compound & space group & system & observed & theory & result \\
\hline
SnZrKF7 & Cmcm, orthorhombic & - & - & r2SCAN+rVV10 & density 3.66 g/cm³; energy above competing phases 90 meV/atom; cohesive energy 5.02 eV/atom \\
SnAlF5 & P21, monoclinic & - & - & r2SCAN & energy of formation -3.21 eV per atom \\
TaSe2Cl2 & C2/m & - & - & r2SCAN+rVV10 & energy of formation -1.10 eV per atom \\
RbKPtP2 & Cmcm & element: Rb & - & r2SCAN+rVV10, harmonic & root-mean-square displacement of Rb along one axis at 298 K by r2SCAN with dispersion forces 0.163 Å \\
HgCa2N & P-3m1, trigonal & wavelength: 1550, thickness: 10 & - & PBEsol, from the optical spectrum & plasma energy of the free electrons 4.47 eV \\
SnPbI2 & R-3m, rhombohedral & - & - & r2SCAN+rVV10 & net moment 0.00 μB per atom \\
HfCuLiS3 & Cmc21, orthorhombic & - & - & r2SCAN & volume 18.6 Å³ per atom \\
SnAgBa & P63/mmc, hexagonal & - & - & r2SCAN+rVV10, from the optical spectrum & plasma energy of the free electrons 3.86 eV \\
Ta2AlN3 & P63/mmc, hexagonal & - & - & r2SCAN & density 12.08 g/cm³; energy above competing phases 79 meV/atom; cohesive energy 7.02 eV/atom; states at Fermi level 0.01 per eV per atom \\
ZnCaTl2F6 & Fm-3m, cubic & - & - & HSE06, of the electrons alone, at long wavelengths & birefringence 0.000; refractive index 1.684 \\
PdLaSi3 & I4mm, tetragonal & - & electron–phonon coupling constant 0.51 (polycrystal, by McMillan's formula, from Tc and Debye temperature) & linear response in PBEsol & electron-phonon coupling λ 0.40 \\
α-diplatinum silicide & - & - & - & r2SCAN & plasma energy in r2SCAN 7.41 eV; resistivity at 300 K of a square wire 8 nm wide in r2SCAN 11.3 μΩ cm; phonon-limited resistivity at 77 K by Ziman's formula in r2SCAN 0.79 μΩ cm; rise of the phonon-limited resistivity with temperature at 300 K in r2SCAN 0.36 % per K; Drude lifetime of the electrons at 300 K in r2SCAN 21.2 fs; ratio of the highest to the lowest resistivity by direction 1.32 \\
HfCaCs2O4 & I-4, tetragonal & - & - & HSE06 & theoretical least direct gap 4.84 eV \\
NBrCl2 & Pmm2 & - & - & r2SCAN+D4 & energy of formation -0.07 eV per atom \\
ordered Hf0.5Ti0.5Cl2 & Pmmn, orthorhombic & - & - & r2SCAN+D4 & volume 20.4 Å³ per atom \\
barium cadmium pyrophosphate & P-1, triclinic & - & - & r2SCAN+rVV10 & largest Brillouin figure n⁷p²/ρv 75.0 10⁻⁹ m² s/kg; change of the mean refractive index with pressure 4.77 10⁻³ per GPa; largest stress-optic coefficient 5.22 per TPa; largest acousto-optic figure of merit for longitudinal sound 2.18 10⁻¹⁵ s³/kg \\
chalcopyrite NaPN2 & - & - & volume 10.78 Å³/atom (diffraction) & PBE0 & volume 10.7 Å³ per atom \\
Nb2Cs3Cl15 & P-1, triclinic & - & - & r2SCAN+rVV10 & density 3.05 g/cm³; energy above competing phases 19 meV/atom; cohesive energy 3.51 eV/atom \\
PdSrP & P-6m2, hexagonal & - & - & PBEsol & density 5.82 g/cm³; states at Fermi level 0.48 per eV per atom \\
InMg3N & Pm-3m, cubic & - & - & r2SCAN & density 4.04 g/cm³; energy above competing phases 99 meV/atom; cohesive energy 2.89 eV/atom; states at Fermi level 0.26 per eV per atom \\
YbAg & Pm-3m & - & - & linear response in PBEsol & electron-phonon coupling λ 0.19 \\
ZrAgTe5 & Cmcm, orthorhombic & - & - & r2SCAN+rVV10 & spin polarisation of the current, negative for the minority spin 0.0 %; root-mean-square Fermi velocity 7.72 10⁵ m/s; lowest plasma frequency of any direction 0.41 eV; resistivity times mean free path 34.0 10⁻¹⁶ Ω m²; resistivity times mean free path, along the best axis 15.4 10⁻¹⁶ Ω m²; highest plasma frequency 5.15 eV \\
SbB2H6Br3 & Cm, monoclinic & - & - & r2SCAN+rVV10 & volume 18.2 Å³ per atom \\
KSnP & P3m1 & - & - & r2SCAN+rVV10 & volume 29.2 Å³ per atom \\
Bi2TlNa & P4/mmm, tetragonal & - & - & r2SCAN+rVV10 & energy of formation -0.19 eV per atom \\
Zn2LiRbTe3 & Ama2, orthorhombic & - & - & r2SCAN & energy of formation -0.81 eV per atom \\
LuLiO2 & Pnma, orthorhombic & - & - & HSE06 & theoretical band gap 6.12 eV \\
CuLiGe & P4/nmm, tetragonal & - & - & r2SCAN+rVV10 & volume 15.2 Å³ per atom \\
Cr2Tl3RbO8 & P21/m, monoclinic & - & - & DD-r2SCANH with spin-orbit coupling & theoretical band gap 3.93 eV \\
Al3Ge5Si2As2 & Pmm2, orthorhombic & - & - & r2SCAN & energy of formation -0.17 eV per atom \\
Rh5Ca2B4 & Fmmm, orthorhombic & - & - & r2SCAN, for the best-conducting or the mean polarisation & energy of the lowest plasmon for the best-conducting or the mean polarisation 14.63 eV \\
Sn2SeI2 & R-3m, rhombohedral & - & - & DD-r2SCANH with spin-orbit coupling & excess of the least direct gap over the band gap by DD-r2SCANH 0.00 eV \\